Calculated properties

DFT-PBEsol predicts that Au2HfZr [P4mm] has an elastic constant C33 of 222.3 GPa, an elastic constant C44 of 88.23 GPa, a Poisson's ratio (Hill average) of 0.305, a longitudinal speed of sound in a polycrystal of 4.084 km/s, a transverse speed of sound in a polycrystal of 2.163 km/s and an elastic Debye temperature of 269.3 K. WC gives Sb on the Nb site (SbNb) (site 4 of 4) in N6Nb4TaZr [P3m1] (on 1 of 16 sublattice sites) a density of states within about 0.4 eV of the Fermi level of 0.291 states/eV per atom. DFT-PBEsol predicts that an Y5Zn(110) slab [P4/mmm] (5.0 Å slab) has a work function of 2.97 eV. SOGGA gives W on the Zr site (WZr) (site 1 of 3) in Si7Zr10 [P-31m] (on 1 of 30 sublattice sites) a density of states within about 0.4 eV of the Fermi level of 0.561 states/eV per atom. hybrid DFT (HSE06) gives MnO4Ti [P2_1/c] a calculated widest gap near the Fermi level of 2.183 eV, a calculated gap between filled and empty levels of 2.183 eV and a largest spin moment on one atom of 2.691 μB. DFT-PBEsol gives O on the N site (ON) (site 6 of 6) in CHf4N6Zr3 [Cm] (on 1 of 18 sublattice sites) a density of states within about 0.4 eV of the Fermi level of 0.302 states/eV per atom. hybrid DFT (HSE06) predicts that an orthorhombic BiMnO3(100) slab (11.2 Å slab) has a largest spin moment on one atom of 3.526 μB. As measured, PrNiO2 (P4/mmm) has a = 3.94, c = 3.284 Å (infinite-layer tetragonal, 300 K, powder XRD). DFT-PBEsol gives PrNiO2 [P4/mmm] a lattice constant a of 3.846 Å, a lattice constant c of 3.199 Å, a density of 8.127 g/cm³, a mean distance to the nearest neighbour of 2.068 Å and a mean distance from O to its 2 nearest neighbours of 1.923 Å. rev-vdW-DF2 predicts that As2Rh2Sr [P2_1/c] has a density of states within about 0.4 eV of the Fermi level of 0.415 states/eV per atom. DFT-PBEsol gives a BiMnO4(010) slab [Cmmm] (10.1 Å slab) a work function of 5.65 eV. vdW-DF2 gives the (101) surface of U2O2Te [I4/mmm] (7.4 Å film) a net moment of 1.20 μB per atom. DFT-PBEsol predicts that Al2Cu4In2S6SeTe [P1] has an energy of formation of -0.58 eV per atom. GLLB-SC gives a 2D form of S4ScTl5 [C2/m] (layer number N = 1) a calculated band gap of 1.52 eV. GAM gives Hf on the Pu site (HfPu) in H3Pu [P6_3/mmc] (on 1 of 6 sublattice sites) a substitution energy of -0.16 eV. vdW-DF-cx predicts that C2TaZr [P4/nmm] (remark: doubtful: it includes the strain energy of another functional's geometry) has an energy of formation of -0.89 eV per atom. HISS gives an Ag4Ba3Sn2(010) slab [C2/m] (9.6 Å slab) a work function of 3.31 eV. hybrid DFT (HSE06) gives a neutral Li interstitial in LiSrZnF6 [P312] (27-atom cell) a density of states within about 0.4 eV of the Fermi level of 0.422 states/eV per atom. r²SCAN+SOC gives a neutral vacancy on the S sublattice (VS) (next to 2 Sn and 1 Th) in Rb2S4SnTh [P2/m] (32-atom supercell, elemental reference states) a defect formation energy of 3.76 eV. DFT-PBEsol predicts that an AuScSn(10-10) slab [P6_3mc] (7.8 Å slab) has a surface energy of 1.50 J/m². When B2Sc (P6/mmm) is measured, the formation enthalpy is -0.915 eV/atom (298 K). DFT (LDA) gives AlB2-type B2Sc [P6/mmm] (remark: doubtful: it includes the strain energy of another functional's geometry) an energy of formation of -0.91 eV per atom. hybrid DFT (HSE06) gives PbSiGe3O9 [P-6c2] a calculated band gap of 4.76 eV. r²SCAN+rVV10 gives Al on the Zn site (AlZn) (14-fold site) in GaPd4SnZn2 [P4/mmm] (on 1 of 8 sublattice sites) a density of states within about 0.4 eV of the Fermi level of 0.348 states/eV per atom. GW (G₀W₀@r²SCAN) predicts that Na3LiI4 [Cmmm] has a calculated widest gap near the Fermi level of 5.944 eV and a calculated gap between filled and empty levels of 5.944 eV. DFT-PBEsol gives Bi2Ca6Pd [P-62m] an elastic constant C33 of 59.63 GPa, an elastic constant C44 of 21.56 GPa, a Poisson's ratio (Hill average) of 0.271, a longitudinal speed of sound in a polycrystal of 3.680 km/s, a transverse speed of sound in a polycrystal of 2.064 km/s and an elastic Debye temperature of 219.7 K.